DFT results

rVV10 run on SnSeTe [P3̄m1] finished: electronic DOS in a window of about ±0.2 eV centered on the Fermi energy = 0.549 states/eV per atom
GGA-PBE run on MgZn₂O₃ [Cm], ε_[010] = +1%, uniaxial finished: maximum distance from Zn to its first-shell neighbors = 2.024 Å, average lateral strain = -0.356 %
r2SCAN meta-GGA run on Ag2NiSiO4 [Pc] finished: net spin moment = 0.25 μB per atom
GFN1-xTB (tight binding) run on TiO2 [P3221] finished: bulk modulus K = 59 GPa; vs measured: TiO2 (tetragonal): bulk modulus 210 GPa (single crystal, adiabatic, ultrasonic)
PBE+D3(BJ) run on MoSSe [P3̄m1], ε_[0001] = +4.5%, uniaxial finished: theoretical energy gap = 0.82 eV; vs measured: MoSSe (P3m1): optical gap 1.78 eV (film, 1 layer, 0 K, photoluminescence of the neutral exciton)
GGA-PBEsol run on YAlBN₃ [P3m1] (remark: without LO-TO splitting) finished: ω_max(Γ) = 1045 cm-1
SevenNet-l3i5 (machine-learned potential) run on tungsten disilicide [Immm], using the TiSi₂ cell parameters (remark: without LO-TO splitting) finished: ω_max(Γ) = 412 cm-1; vs measured: WSi2 (I4/mmm): highest zone-centre phonon 450 cm⁻¹ (film, Raman scattering)
HSE06@PBE run on SiGe3O8 [Immm], -3% biaxial strain in the (001) plane finished: theoretical direct band gap = 4.597 eV
GGA-PBE run on Pb₂LaTaO₆ [Pmm2], under 1.5 GPa pressure finished: V/N = 17.6 Å3/atom
GGA-PBE run on NbMn2Al [Fm-3m], on the lattice of NbRu2Al finished: mean NN distance = 2.678 Å, average distance from the Mn site to its 8 nearest neighbors = 2.678 Å
PET-OMAD-S (machine-learned potential) run on ordered W₀.₅Mo₀.₅O₃ [P4/mmm] finished: elastic modulus C44 = 64.36 GPa
GGA-PBEsol run on spinel CuTi₂S₄, under 1.5 GPa pressure finished: electronic DOS in a window of about ±0.4 eV centered on the Fermi energy = 0.503 states/eV per atom
GGA-PBE run on TiSeTe, two-dimensional crystal (remark: doubtful) finished: work function φ = 4.82 eV
rev-vdW-DF2 run on yttrium chloride [P6₃/m] finished: theoretical energy gap = 4.00 eV
WC run on rock-salt vanadium carbide finished: bulk modulus K = 326 GPa
r2SCAN+rVV10 run on ordered PtS₀.₅Se₁.₅ [P2/m] (remark: doubtful: it includes the strain energy of another functional's geometry) finished: E_form = -0.45 eV/atom
MACE-MPA-0 (machine-learned potential) run on Hf₂NbTiO₈ [P4̄2m], ε_[001] = -1.6%, uniaxial finished: strain energy E_s = 3.236 meV/atom, uniaxial stress (tension positive) = -5.975 GPa
PBEsol+D3 run on ordered Mg₀.₅Zn₀.₅Cu₃ [P4/mmm], biaxially strained by +1.6% in the (110) plane finished: electronic DOS in a window of about ±0.2 eV centered on the Fermi energy = 0.299 states/eV per atom
GGA-PBEsol run on IrNiGeSi [Pm] finished: E_form = -0.51 eV/atom
rev-vdW-DF2 run on TaSnSe4 [P-6m2] finished: V/N = 24.1 Å3/atom
SevenNet-l3i5 (machine-learned potential) run on Lu₄Ti₃O₁₂ [R3̄] finished: V/N = 11.3 Å3/atom
r2SCAN meta-GGA run on MoAl₃ [I4/mmm] finished: electronic DOS in a window of about ±0.2 eV centered on the Fermi energy = 0.674 states/eV per atom, mean Fermi speed = 3.579 10⁵ m/s
r2SCAN meta-GGA run on Hf₂ZrNbSi₄ [Pmm2] finished: electronic DOS in a window of about ±0.2 eV centered on the Fermi energy = 0.412 states/eV per atom
GGA-PBEsol run on Y2Sc3AlN6 [Cm] finished: V/N = 12.0 Å3/atom
DFT-LDA run on Pb₂SnTi₃O₉ [P4/mmm] finished: V/N = 11.7 Å3/atom
rVV10 run on TiWO₅ [I4mm], under 12 GPa pressure finished: V/N = 16.1 Å3/atom
GGA-PBEsol run on As3GaN4 [P3m1] finished: V/N = 16.1 Å3/atom
GGA-PBEsol run on L10 iron palladium, ISPIN = 1 finished: electronic DOS in a window of about ±0.4 eV centered on the Fermi energy = 2.193 states/eV per atom, relative energy vs. the run started from ferromagnetic order = 730.9 meV per Fe atom
GGA-PBE run on MnZnSb₂O₇ [C2] finished: net spin moment = 0.45 μB per atom
DFT-LDA run on CuAgCr₂Ti₂S₈ [Imm2] finished: largest local magnetic moment (spin contribution) = 2.595 μB
GGA-PBE run on CuCo2Ni [Pmm2], +1.12% shear strain between [100] and [001] finished: theoretical energy gap = 0.00 eV
LAK run on LaRh₂InSn [I4mm] (remark: doubtful: it includes the strain energy of another functional's geometry) finished: E_form = -0.61 eV/atom